DFT results

Task: estimate the mBEEF result for Sc$_{2}$SnAs (R-3m, no. 166).
Answer: formation energy -1.02 eV per atom

Task: estimate the PET-OMat-S (machine-learned potential) result for iron platinum (FePt) (P4/nmm, no. 129).
Answer: lowest optical phonon at the zone centre (negative if imaginary) 66.94 cm⁻¹

Task: estimate the PET-MAD-S 1.6 (machine-learned potential) result for strontium zirconate (SrZrO$_{3}$) (Pnma, no. 62).
Answer: volume 13.9 Å³ per atom
Measurements on SrZrO3 (Pnma) find a volume of 13.79 Å³/atom (diffraction).

Q: What does M08-SO give for Sr$_{2}$Bi$_{2}$O$_{7}$ (Imma, no. 74)?
A: The calculated band gap is 4.05 eV.

Task: estimate the SCAN+rVV10 result for ordered In$_{0.25}$Ga$_{0.75}$Te$_{0.75}$S$_{0.25}$ (P3m1, no. 156) ((0001) plane strained biaxially by -2%).
Answer: volume 28.5 Å³ per atom

Task: estimate the PBEsol result for Ca$_{2}$OTe (P4/nmm, no. 129).
Answer: shear modulus (Hill average) 19.56 GPa, Young's modulus (Hill average) 52.63 GPa, elastic constant C11 85.95 GPa, elastic constant C12 81.58 GPa and elastic constant C13 19.27 GPa

Q: What does mBEEF give for B$_{5}$N$_{3}$Sb$_{2}$ (Imm2, no. 44)?
A: The formation energy is 0.00 eV per atom.

Q: What does PET-OMat-S (machine-learned potential) give for ZrAg$_{5}$O$_{3}$ (P31m, no. 157) (remark: without LO-TO splitting)?
A: The highest zone-center phonon is 648 cm⁻¹.

Task: estimate the HSE06 result for ordered ScAl$_{0.5}$Ga$_{0.5}$ (Fm-3m, no. 225).
Answer: density of states within about 0.2 eV of the Fermi level 0.326 states/eV per atom, mean Fermi velocity 4.586 10⁵ m/s, shear modulus (Hill average) 41.98 GPa, Young's modulus (Hill average) 107.1 GPa, elastic constant C11 96.72 GPa and elastic constant C12 70.68 GPa

Task: estimate the rVV10 result for Sn$_{3}$ZnO$_{4}$ (Amm2, no. 38).
Answer: electron effective mass 0.40 electron masses

Task: estimate the HSE06+D3 result for SiF4 (I-43m) (at 8 GPa).
Answer: volume 11.5 Å³ per atom
When SiF4 (I-43m) at ambient pressure is measured, the volume is 15.83 Å³/atom (diffraction).

Q: What does MACE-MPA-0 (machine-learned potential) give for LaYO$_{4}$ (P1, no. 1)?
A: The shear modulus (Hill average) is 42.17 GPa, the Young's modulus (Hill average) is 111.1 GPa, the highest zone-centre vibration of the computed cell is 759.0 cm⁻¹, the energy of mixing from LaO2 and YO2 in the Amm2 structure is 6.823 meV/atom, the Poisson's ratio (Hill average) is 0.317 and the longitudinal speed of sound in a polycrystal is 5.329 km/s.

Q: What does SevenNet-l3i5 (machine-learned potential) give for Mg$_{3}$NbSbO$_{8}$ (R3m, no. 160)?
A: The formation energy is -2.25 eV per atom.

Task: estimate the optB86b-vdW result for D019 WIr$_{3}$.
Answer: volume 14.6 Å³ per atom
Experiment gives it a volume of 14.35 Å³/atom (diffraction).

Task: estimate the SevenNet-0 (machine-learned potential) result for Co3Ir3MoTi (P-4m2).
Answer: formation energy -0.33 eV per atom

Q: What does PBEsol give for TiCoCuAl (Pmmm, no. 47) (remark: without LO-TO splitting)?
A: The highest zone-center phonon is 353 cm⁻¹.

Task: estimate the optB88-vdW result for AuAsO$_{4}$ (I-4, no. 82).
Answer: hole mass (harmonic mean over directions) 3.468 m_e

Task: estimate the MS2 result for BaGeP (P-6m2, no. 187).
Answer: volume 26.9 Å³ per atom

Task: estimate the PBEsol result for MgPbBeSnTe4 (P2/m).
Answer: lowest optical phonon at the zone centre (negative if imaginary) -96.77 cm⁻¹

Q: What does r2SCAN give for Cd$_{2}$ZnTe$_{3}$ (P3m1, no. 156) ((0001) plane strained biaxially by +1%)?
A: The energy relative to the unstrained cell is 1.558 meV/atom and the mean in-plane stress, positive in tension is 0.749 GPa.

Q: What does r2SCAN give for Ga2Al2In3P7 (Imm2)?
A: The volume is 22.5 Å³ per atom.

Task: estimate the rev-vdW-DF2 result for HfZrInN (P-3m1, no. 164).
Answer: formation energy -1.20 eV per atom

Q: What does PBEsol give for thallium(I) arsenate (Tl$_{3}$AsO$_{4}$) (P6$_{3}$, no. 173)?
A: The static dielectric constant is 13.2.

Q: What does PBEsol give for Sr2Ag2Al (Immm)?
A: The elastic Debye temperature is 216.7 K.

Task: estimate the PBEsol result for YAlCO (R-3m, no. 166) (remark: doubtful).
Answer: static dielectric constant 22.5

Task: estimate the HSE06 result for PtAgCuAl$_{3}$ (Pmm2, no. 25).
Answer: volume 17.3 Å³ per atom

Task: estimate the PET-OMat-S (machine-learned potential) result for CdZrCu$_{4}$ (F-43m, no. 216).
Answer: bulk modulus 118 GPa

Q: What does HSE06 give for In$_{7}$N$_{3}$Sb$_{4}$ (R3, no. 146) (under 2 GPa pressure)?
A: The density of states within about 0.4 eV of the Fermi level is 0.180 states/eV per atom.

Task: estimate the PBEsol result for BaAu$_{2}$B$_{2}$ (I4/mmm, no. 139).
Answer: bulk modulus 66 GPa

Q: What does PET-OMat-S (machine-learned potential) give for Ag$_{2}$IrNiCu$_{2}$Al$_{2}$ (P-4m2, no. 115)?
A: The lowest optical phonon at the zone centre (negative if imaginary) is 73.47 cm⁻¹.

Q: What does r2SCAN give for Hf$_{2}$GeN (P6$_{3}$/mmc, no. 194)?
A: The volume is 15.2 Å³ per atom.

Q: What does vdW-DF-cx give for InBY$_{4}$Sb$_{6}$ (Cm, no. 8)?
A: The density of states within about 0.4 eV of the Fermi level is 0.254 states/eV per atom.